Calculated properties

We ran DFT (r2SCAN) on hexagonal Ni₂Mo₃O₈ (space group P6₃mc, hexagonal) and found that its spin magnetic moment μ_S on the nickel atom is 1.63 Bohr magnetons. Experimentally, it has an ordered moment of 1.1 μB (hexagonal, polar honeycomb M2Mo3O8 type, single crystal, for Ni, 2 K, single-crystal neutron diffraction).